Simulation summary

With GGA-PBEsol, we obtain for B$_4$P$_2$BiSb in P-4m2 a lowest ω$_{opt}$(Γ) (< 0 if imaginary) of 87.56 1/cm.
With GGA-PBEsol, we obtain for RbScTe$_2$ in R-3m a calculated E$_g$ (direct) of 1.263 eV.
With r²SCAN+rVV10, we obtain for ordered SnSe$_{1.5}$Te$_{0.5}$ in P-6m2 (remark: without LO-TO splitting) a top zone-centre optical mode of 200 1/cm.
With r²SCAN, we obtain for NiAl$_2$ in Fm-3m a DOS near E$_F$ (about ±0.2 eV) of 0.417 states/eV per atom, an average band velocity magnitude at E$_F$ of 9.238 10⁵ m/s, a Drude ħω_p (rms average over x, y and z) of 8.105 eV and a directionally averaged resistivity–mean free path product of 7.261 10⁻¹⁶ Ω m².
With PET-OMat-S (machine-learned potential), we obtain for CaCuAl in P-62m a bulk modulus B$_0$ of 55 GPa.
With LAK, we obtain for SnZrSi2O7 in C2 (remark: doubtful: it includes the strain energy of another functional's geometry) a ΔE$_f$ of -2.93 eV per atom.
With RPA@PBEsol, we obtain for RuRh$_2$Ag in P3m1 (remark: doubtful: it includes the strain energy of another functional's geometry) a ΔE$_f$ of 0.20 eV per atom.
Calculations on ZrTa$_2$VSi$_2$ in Cm with GGA-PBEsol yield a calculated energy band gap of 0.00 eV.
Calculations on Zr$_2$CN$_4$ in P-3m1 with DFT-LDA yield an effective mass of electrons of 0.82 m_e.
With GGA-PBEsol, we obtain for In$_2$AlBN$_4$ in I-4 (uniaxial [110] strain of +1%) an atomic volume of 11.1 Å3/atom.
With PET-OMAD-S (machine-learned potential), we obtain for LaBiO$_2$S in P3m1 a C$_{44}$ of 43.94 GPa, a Poisson's ratio from the Hill-averaged bulk and shear moduli of 0.294, a longitudinal wave speed c$_L$ in a polycrystal of 4.506 km/s, a shear sound speed (polycrystalline) of 2.436 km/s and a Debye temperature from elastic constants of 304.4 K.
With r²SCAN, we obtain for ZnHfN$_2$ in I-42d (+2.4% equibiaxial strain in (001)) a static dielectric constant κ of 11.7.
With MS-PBEl, we obtain for hcp Ru in P63/mmc (+2% uniaxial strain along [1-100]) an atomic volume of 13.6 Å3/atom. Measurements on unstrained Ru (P63/mmc) find a volume of 13.57 Å³/atom (diffraction).
Calculations on Sc$_6$Al$_2$CN in Fm-3m with PET-OMAD-S (machine-learned potential) yield an atomic volume of 17.3 Å3/atom.
Calculations on β-cristobalite SiO2 in I-42d with HSE12s yield a calculated energy band gap of 8.05 eV. As measured, SiO2 (phase not stated) has a band gap of 9.0 eV (300 K).
Calculations on Sr2CaAlN3 in P4/mmm with SevenNet-l3i5 (machine-learned potential) yield an atomic volume of 18.6 Å3/atom.
With EAM (force field), we obtain for ZrTiAg in I4mm (+1% uniaxial strain along [100]) a lowest ω$_{opt}$(Γ) (< 0 if imaginary) of 113.2 1/cm.
Calculations on CaWSe$_4$ in I4$_1$/a with GGA-PBEsol yield a C$_{33}$ of 39.72 GPa, a C$_{44}$ of 7.88 GPa, a highest zone-center phonon frequency of the computed cell of 308.8 1/cm, a Poisson's ratio from the Hill-averaged bulk and shear moduli of 0.378, a longitudinal wave speed c$_L$ in a polycrystal of 2.996 km/s and a shear sound speed (polycrystalline) of 1.329 km/s.
With r²SCAN, we obtain for MgZrAuAg in F-43m a ΔE$_f$ of -0.41 eV per atom.
With WC, we obtain for LiCdBO3 in P-1 (remark: doubtful: it includes the strain energy of another functional's geometry) a ΔE$_f$ of -1.98 eV per atom.
With GGA-PBEsol, we obtain for TiAl$_2$ in P6$_2$22 (remark: without LO-TO splitting) a top zone-centre optical mode of 341 1/cm.
With SevenNet-0 (machine-learned potential), we obtain for CsAuMgTe2 in Cmme (+3% biaxial strain in the (010) plane) an atomic volume of 40.0 Å3/atom.
With GW (G0W0@r²SCAN), we obtain for Sc4Y3N7 in R3m a calculated energy band gap of 0.54 eV.
With PET-MAD-S 1.6 (machine-learned potential), we obtain for Sn$_2$GeSi$_9$ in P3m1 (remark: without LO-TO splitting) a top zone-centre optical mode of 484 1/cm.
Calculations on anti-K2NiF4-type K$_4$OBr$_2$ with DD-RSH-CAM yield a calculated E$_g$ (direct) of 4.221 eV.
With HSE03, we obtain for FePt$_2$Ni in P4/mmm (+0.5% equibiaxial strain in (001)) a DOS near E$_F$ (about ±0.2 eV) of 0.313 states/eV per atom, an electron spin polarization in an energy window around E$_F$ of -47.36 %, a maximum spin magnetic moment on a single atom of 3.747 μB, a total energy per atom referenced to zero strain of 0.665 meV/atom and an average in-plane normal stress (+ tensile, − compressive) of 1.508 GPa.
With HLE17, we obtain for Ca2BN2H in R-3m an effective mass of electrons of 2.41 m_e.
Calculations on ordered CdS$_{0.2}$Te$_{0.8}$ in I-4 (under +2.25% shear between [001] and [110]) with PET-OMat-S (machine-learned potential) yield a lowest ω$_{opt}$(Γ) (< 0 if imaginary) of 40.48 1/cm.
Calculations on La$_2$Y$_2$O$_4$TeSe in Amm2 (+2% equibiaxial strain in (001)) with MACE-MPA-0+D3(BJ) (machine-learned potential) yield an atomic volume of 19.9 Å3/atom.
With HSE, we obtain for YSc$_2$GaN in P4/mmm a calculated energy band gap of 0.00 eV.
With HSE06+BSE, we obtain for Sc$_2$SbAsO$_6$ in R3m (-1.6% equibiaxial strain in (10-10)) a binding energy of the first direct exciton of 0.566 eV, an E$_X$ (lowest bright state) of 4.764 eV and a refractive index at λ = 589 nm from the Bethe–Salpeter equation of 2.204.
Calculations on Sr$_2$PbO$_4$ (strontium orthoplumbate) in I4/mmm with AM05 yield an orientationally averaged effective hole mass (harmonic average) of 1.405 m_e.